Simulation summary

## wurtzite mercury(II) sulfide
r2SCAN results
remark: doubtful
mean atomic volume: 26.2 A^3/atom
expt.: HgS (F-43m): volume = 25.05 Å³/atom (diffraction)